Simulation summary

cubic zinc-blende Al<sub>0.67</sub>Sc<sub>0.33</sub>N with 12.5% of the cations substituted by Y, unstressed, disorder represented by a single Al<sub>26</sub>Sc<sub>16</sub>Y<sub>6</sub>N<sub>48</sub> quasirandom cell | r2SCAN (remark: not checked against measurements) | a: 4.645 Å
Tm-doped polar orthorhombic Hf<sub>0.5</sub>Zr<sub>0.5</sub>O<sub>2</sub> (Pca2₁) with Tm on 18.8% of cation sites and charge-compensating vacancies on 4.69% of O sites, unstressed, disorder represented by a single Hf<sub>13</sub>Zr<sub>13</sub>Tm<sub>6</sub>O<sub>61</sub> quasirandom cell | HSE06 (remark: not checked against measurements; the polar phase is strongly distorted) | a: 5.252 Å | b: 5.096 Å | lattice parameter c: 5.138 Å
Gd-doped polar orthorhombic ZrO<sub>2</sub> (Pca2₁) with Gd on 6.25% of cation sites and charge-compensating vacancies on 1.56% of O sites, (111) film, -2% epitaxial strain, one Zr<sub>30</sub>Gd<sub>2</sub>O<sub>63</sub> SQS supercell | r2SCAN (remark: not checked against measurements; the polar phase is strongly distorted) | a: 5.209 Å | b: 5.098 Å | lattice parameter c: 5.146 Å
zinc blende AlN with La on 25% of the cation sites, stress-free, one quasi-random Al36La12N48 cell | r2SCAN (remark: not checked against measurements) | a: 4.660 Å
Ca<sub>3</sub>Zr<sub>2</sub>O<sub>7</sub> member of the Ruddlesden-Popper homologous series, zero-stress Cmc2_1 structure, axes as in the ideal tetragonal RP cell, a ≤ b | r2SCAN+rVV10 | lattice constant a: 4.031 Å | lattice constant b: 4.031 Å | c: 19.742 Å | formula unit volume V<sub>fu</sub>: 160.35 Å3
AlB2-type zirconium diboride | RPBE | lattice constant a: 3.187 Å | c: 3.561 Å; vs observed: a = 3.169, c = 3.53 Å (hexagonal)
anatase-type TiO<sub>2</sub> containing 2 interstitial Li and 2 Ti-site La for every 8 formula units, lowest in energy of the arrangements tried, relaxed to σ<sub>ij</sub> = 0, P-1 space group, indexed on the ideal anatase cell with a ≤ b | PBEsol (remark: not checked against measurements; the anatase cell is partly reconstructed) | lattice constant a: 3.749 Å | lattice constant b: 3.851 Å | c: 11.163 Å | formula unit volume V<sub>fu</sub>: 39.44 Å3 | largest departure of a unit-cell angle from 90°: 11.6 °
B2 YAu [Pm-3m] | r2SCAN | lattice constant a: 3.586 Å; vs observed: a = 3.559 Å (CsCl type, 298 K)
Ru<sub>2</sub>Si<sub>2</sub>Y [I4/mmm] | PBEsol | lattice constant a: 4.1348 Å | c: 9.5108 Å; vs observed: a = 4.158, c = 9.546 Å (ThCr2Si2-type body-centered tetragonal, quoted experimental structure)
B<sub>4</sub>Co<sub>2</sub>Mo [Immm], lattice parameters a < b < c | r2SCAN | lattice constant a: 3.012 Å | lattice constant b: 3.045 Å | c: 12.366 Å; vs observed: a = 3.013, b = 3.072, c = 12.524 Å (single crystal, 293 K, single-crystal X-ray diffraction, on the paper's own axes)
MoPt2-type Ni<sub>2</sub>V | PBEsol | lattice constant a: 2.4956 Å | lattice constant b: 3.5206 Å | c: 7.505 Å; vs observed: a = 2.559, b = 3.549, c = 7.641 Å (diffraction, on the paper's own axes)
La-doped polar orthorhombic ZrO<sub>2</sub> (Pca2₁) with La on 6.25% of cation sites and charge-compensating vacancies on 1.56% of O sites, (001) film, -3% epitaxial strain, one Zr<sub>30</sub>La<sub>2</sub>O<sub>63</sub> SQS supercell | r2SCAN+rVV10 (remark: not checked against measurements) | a: 5.141 Å | b: 4.934 Å | lattice parameter c: 5.244 Å
Ca-Zr co-doped h-BN-like GaN (12.5% Ca, 12.5% Zr of cation sites), constrained to be planar, unstressed, disorder represented by a single Ga<sub>36</sub>Ca<sub>6</sub>Zr<sub>6</sub>N<sub>48</sub> quasirandom cell | r2SCAN+rVV10 (remark: not checked against measurements) | a: 3.448 Å | lattice parameter c: 4.696 Å
wurtzite AlN with 8.33% Zn and 8.33% Ti on the cation sublattice, (0001) film, +2% epitaxial strain, one Al<sub>40</sub>Zn<sub>4</sub>Ti<sub>4</sub>N<sub>48</sub> SQS supercell | r2SCAN+rVV10 (remark: not checked against measurements) | a: 3.200 Å | lattice parameter c: 4.914 Å
Gd-doped wurtzite AlN with Gd on 33.3% of cation sites, (0001) film, +3% epitaxial strain, one Al<sub>32</sub>Gd<sub>16</sub>N<sub>48</sub> SQS supercell | r2SCAN+rVV10 (remark: not checked against measurements) | a: 3.450 Å | lattice parameter c: 5.083 Å
Sc-doped layered hexagonal GaN (33.3% of cation sites, layers held flat), epitaxial constraint: wurtzite-phase (0001), biaxial strain 0%, single quasirandom configuration, Ga<sub>32</sub>Sc<sub>16</sub>N<sub>48</sub> | PBEsol (remark: not checked against measurements) | a: 3.299 Å | lattice parameter c: 4.822 Å
random wurtzite Zn0.667Mg0.333O alloy | r2SCAN | a: 3.246 Å | lattice constant c: 5.176 Å | average Mg-O bond length: 1.966 Å | average O-Zn bond length: 1.976 Å
calcium and titanium co-doped AlN, rocksalt phase, at 8.33% and 8.33% of the cation sites, respectively, unstressed, disorder represented by a single Al<sub>40</sub>Ca<sub>4</sub>Ti<sub>4</sub>N<sub>48</sub> quasirandom cell | r2SCAN+rVV10 (remark: not checked against measurements) | a: 4.134 Å
wurtzite Al<sub>0.67</sub>Sc<sub>0.33</sub>N with 4.17% Zn and 4.17% Ti on the cation sublattice, unstressed, disorder represented by a single Al<sub>28</sub>Sc<sub>16</sub>Ti<sub>2</sub>Zn<sub>2</sub>N<sub>48</sub> quasirandom cell | LDA (remark: not checked against measurements) | a: 3.263 Å | lattice parameter c: 4.906 Å
polar orthorhombic (Pca21) Hf<sub>0.5</sub>Zr<sub>0.5</sub>O<sub>2</sub>, (011) film, -1% epitaxial strain, one Hf<sub>16</sub>Zr<sub>16</sub>O<sub>64</sub> SQS supercell | PBEsol (remark: not checked against measurements) | a: 5.190 Å | b: 5.037 Å | lattice parameter c: 5.051 Å
wurtzite AlN with 8.33% Mg and 8.33% Si on the cation sublattice, (0001) film, 0% epitaxial strain, one Al<sub>40</sub>Mg<sub>4</sub>Si<sub>4</sub>N<sub>48</sub> SQS supercell | r2SCAN (remark: not checked against measurements) | a: 3.113 Å | lattice parameter c: 4.990 Å
wurtzite AlN with B on 4.17% of the cation sites, (0001) film at 0% biaxial strain, one quasi-random Al46B2N48 cell | PBEsol (remark: not checked against measurements) | a: 3.091 Å | lattice parameter c: 4.949 Å
LaPbPd [P-62m] | r2SCAN | lattice constant a: 7.857 Å | c: 4.217 Å
Sn-doped SrTiO<sub>3</sub> perovskite (6 Sn replacing Ti per 8 f.u.), SQS, no configurational averaging, zero stress, space group: P21, pseudocubic axes: a ≤ b ≤ c | LDA (remark: not checked against measurements) | lattice constant a: 3.967 Å | lattice constant b: 3.968 Å | c: 3.971 Å | formula unit volume V<sub>fu</sub>: 62.51 Å3 | mean bridging-anion bond angle between neighbouring octahedra: 159.0 °